Ni<sub>3</sub>Au<sub>3</sub>Al<sub>2</sub> (R3m) (P = 20 GPa) was studied in SevenNet-0 (machine-learned potential), where its volume equals 13 Å³ per atom.
Within PBEsol, Mn<sub>2</sub>Ta<sub>2</sub>O<sub>7</sub> (Fd-3m) (remark: not the ground state) is found to have a volume of 12 Å³ per atom.
Within PBEsol, Sr<sub>3</sub>LaTaAl<sub>3</sub>O<sub>12</sub> (Amm2) (-0.8% uniaxial strain parallel to [100]) is found to have a volume of 11 Å³ per atom.
ordered Ge<sub>0.125</sub>Si<sub>0.875</sub> (P-4m2) (biaxially strained by -3% in the (001) plane) was studied in LDA, where its volume equals 19 Å³ per atom.
Within PBEsol, Ruddlesden-Popper strontium orthostannate (I4/mmm) (biaxially strained by +2.4% in the (100) plane) is found to have a volume of 15 Å³ per atom.
Within SevenNet-l3i5 (machine-learned potential), alpha-tungsten trioxide (P4/nmm) is found to have a volume of 14 Å³ per atom. Measurements on WO3 (P4/nmm) find a volume of 13.83 Å³/atom (diffraction).
LaCo<sub>5</sub> (Cccm) (-3.6% uniaxial strain parallel to [010]) was studied in LDA, where its volume equals 13 Å³ per atom. Experiment gives unstrained LaCo5 (P6/mmm) a volume of 14.96 Å³/atom (diffraction).
GeSi5N8 (Pm) (+0.75% biaxial strain in the (001) plane) was studied in PET-OMAD-S (machine-learned potential), where its volume equals 11 Å³ per atom.
NbRu2Al (P4/mmm) was studied in LDA, where its volume equals 14 Å³ per atom. As measured, NbRu2Al (Fm-3m) has a volume of 14.43 Å³/atom (diffraction).
Ta2O5 (Pmmn) was studied in optB88-vdW, where its volume equals 14 Å³ per atom. In experiments on Ta2O5 (Pmmm), the volume is 12.73 Å³/atom (diffraction).
Within PBE, MgScCH (P4/mmm) is found to have a volume of 12 Å³ per atom.
wurtzite CuI (P63mc) was studied in MS2, where its volume equals 27 Å³ per atom. Measurements on it find a volume of 28.51 Å³/atom (diffraction).
ZrWC<sub>2</sub> (P-6m2) was studied in PBEsol, where its volume equals 12 Å³ per atom.
Within LDA, InNa3O2 (Pmmm) is found to have a volume of 16 Å³ per atom.
Re<sub>3</sub>Ir (I4/mmm) (biaxially strained by +1% in the (001) plane) was studied in PBE, where its volume equals 15 Å³ per atom.
Within LDA, MgP<sub>2</sub>H<sub>8</sub> (P-3m1) (remark: doubtful: it relaxed to a cell whose proportions differ from the given one's by over 8%) is found to have a volume of 9 Å³ per atom.
RbN<sub>2</sub> (I4/mmm) (biaxially strained by -1.5% in the (100) plane) was studied in PBEsol, where its volume equals 21 Å³ per atom.
Within SevenNet-l3i5 (machine-learned potential), ordered LiGa<sub>0.5</sub>Al<sub>0.5</sub>O<sub>2</sub> (C2/m) is found to have a volume of 9 Å³ per atom.
Within LDA, ideal beta-cristobalite germanium dioxide is found to have a volume of 20 Å³ per atom. Experiment gives GeO2 (P42/mnm) a volume of 9.20 Å³/atom (diffraction).
Mg<sub>3</sub>Au (P6<sub>3</sub>/mmc) (biaxially strained by -1.6% in the (0001) plane) was studied in SevenNet-l3i5 (machine-learned potential), where its volume equals 20 Å³ per atom. Experiment gives unstrained Mg3Au (P63/mmc) a volume of 19.72 Å³/atom (diffraction).
MnP-type nickel monosilicide (biaxially strained by +1.2% in the (001) plane) was studied in PBEsol, where its volume equals 12 Å³ per atom. Experiment gives unstrained NiSi (Pnma) a volume of 12.15 Å³/atom (diffraction).
Within PBEsol, Pb<sub>2</sub>TiSnO<sub>6</sub> (P4/mmm) is found to have a volume of 13 Å³ per atom.
Within rigid-ion Morse (force field), SnGe2SiO8 (C2/m) (+0.5% biaxial strain in the (001) plane) is found to have a volume of 10 Å³ per atom.
CdCl2 (P42/mnm) was studied in WC, where its volume equals 25 Å³ per atom. As measured, CdCl2 (R-3m) has a volume of 24.94 Å³/atom (diffraction).
Fe<sub>3</sub>Sn (P6<sub>3</sub>/mmc) (spin polarization neglected) was studied in PBEsol, where its volume equals 12 Å³ per atom. Experimentally, Fe3Sn (P63/mmc) has a volume of 13.98 Å³/atom (diffraction).
AgCu<sub>2</sub>Au (P3m1) (biaxially strained by -1.2% in the (10-10) plane) was studied in PET-MAD-S 1.6 (machine-learned potential), where its volume equals 15 Å³ per atom.
ordered Hf<sub>0.5</sub>Zr<sub>0.5</sub>O<sub>2</sub> (P-4m2) (-0.8% uniaxial strain parallel to [001]) was studied in PBE, where its volume equals 11 Å³ per atom.
Within MACE-MPA-0 (machine-learned potential), MnFeRh<sub>2</sub> (P4/mmm) is found to have a volume of 14 Å³ per atom.
Within PBEsol+D3, rutile tin dioxide (P4<sub>2</sub>/mnm) is found to have a volume of 12 Å³ per atom. As measured, SnO2 (P42/mnm) has a volume of 11.92 Å³/atom (diffraction).
ordered Sn<sub>0.5</sub>Ge<sub>0.5</sub>Se<sub>0.5</sub>Te<sub>0.5</sub> (R3m) was studied in LDA, where its volume equals 27 Å³ per atom.
Within MACE-MPA-0 (machine-learned potential), ordered Ca<sub>3</sub>Si<sub>0.5</sub>Ge<sub>0.5</sub>O (Imm2) is found to have a volume of 22 Å³ per atom.
Within PET-OMAD-S (machine-learned potential), ordered Ge<sub>0.2</sub>Sn<sub>0.8</sub>C (R3m) is found to have a volume of 16 Å³ per atom.